First-principles data

optB86b-vdW predicts that NaBrO₃ [#198] has a lattice parameter a of 6.684 Å. As measured, NaBrO3 (P213) has a = 6.72 Å (G0_1 (NaClO3 type), diffraction).

DFT (PBEsol) gives SmPd₂Al₃ [#191] a lattice parameter a of 5.383 Å and a c-axis length of 4.187 Å. As measured, it has a = 5.413, c = 4.2 Å (diffraction).